Simulation summary

Q: What does DFT (r2SCAN) give for CaIrO3 (Cmcm)?
A: The unit-cell parameter a is 3.170 Å, the unit-cell parameter b is 9.778 Å and the unit cell dimension c is 7.288 Å.
Experimentally, it has a = 3.136, b = 9.882, c = 7.299 Å (205 K, diffraction, on the paper's own axes).